Ag$_{2}$S$_{3}$ [Fdd2]; r2SCAN meta-GGA; cell volume per atom: 23.6 Å3/atom
Ni$_{2}$TiB$_{4}$ [Immm]; r2SCAN meta-GGA; cell volume per atom: 8.2 Å3/atom
MoTe2 [Pmn21], no spin; r2SCAN+D4; cell volume per atom: 26.3 Å3/atom; vs measured: MoTe2 (P63/mmc): volume 24.96 Å³/atom (diffraction)
BeB$_{2}$C$_{2}$ [Pmmn]; r2SCAN+rVV10; cell volume per atom: 7.8 Å3/atom
β-HfNBr [R-3m]; r2SCAN+rVV10; cell volume per atom: 18.3 Å3/atom; vs measured: HfNBr (Pmmn): volume 21.12 Å³/atom (diffraction)
L10 CoPt [P4/mmm]; r2SCAN meta-GGA; cell volume per atom: 13.3 Å3/atom; vs measured: volume 13.34 Å³/atom (diffraction)
BiLa$_{3}$O$_{6}$ [C2/c]; HSE06 hybrid DFT; cell volume per atom: 19.1 Å3/atom
AlLaCaO$_{4}$ [I4mm]; r2SCAN meta-GGA; cell volume per atom: 12.1 Å3/atom
Al$_{8}$Ga$_{2}$CuAgS$_{16}$ [I-4m2]; HSE06 hybrid DFT; cell volume per atom: 21.2 Å3/atom
HgAg$_{2}$SiSe$_{4}$ [I-4]; r2SCAN meta-GGA; cell volume per atom: 25.9 Å3/atom
Ru$_{5}$MnTi$_{6}$ [Immm]; r2SCAN meta-GGA; cell volume per atom: 14.2 Å3/atom
Cu$_{2}$RhZr [I4/mmm]; r2SCAN+rVV10; cell volume per atom: 14.3 Å3/atom
C$_{2}$N$_{2}$ [Pa-3]; r2SCAN+rVV10; cell volume per atom: 16.7 Å3/atom
Ti$_{5}$Sc$_{3}$N$_{8}$ [R-3m]; r2SCAN meta-GGA; cell volume per atom: 10.1 Å3/atom
CuSbF$_{6}$ [Fm-3m]; HSE06 hybrid DFT; cell volume per atom: 17.6 Å3/atom
Ga8SbAs7 [F-43m]; r2SCAN meta-GGA; cell volume per atom: 23.4 Å3/atom
GeSi$_{2}$O$_{6}$ [C2]; HSE06 hybrid DFT; cell volume per atom: 13.3 Å3/atom
MoZnN$_{2}$ [P6$_{3}$mc]; r2SCAN+rVV10; cell volume per atom: 10.4 Å3/atom
NbBO4 [I41/amd]; DFT (PBEsol); cell volume per atom: 8.8 Å3/atom; vs measured: volume 8.81 Å³/atom (diffraction)
Pb$_{4}$SBr$_{6}$ [Cm]; r2SCAN+rVV10; cell volume per atom: 30.5 Å3/atom
PrRuSi [P4/nmm]; r2SCAN meta-GGA; cell volume per atom: 20.9 Å3/atom; vs measured: volume 20.15 Å³/atom (diffraction)
Sc$_{2}$Se$_{3}$ [Fddd]; r2SCAN meta-GGA; cell volume per atom: 24.2 Å3/atom
Ti$_{3}$Hf$_{2}$N$_{4}$ [P-3m1]; r2SCAN meta-GGA; cell volume per atom: 11.5 Å3/atom
γ-AgI; r2SCAN+rVV10; cell volume per atom: 34.6 Å3/atom; vs measured: volume 34.31 Å³/atom (diffraction)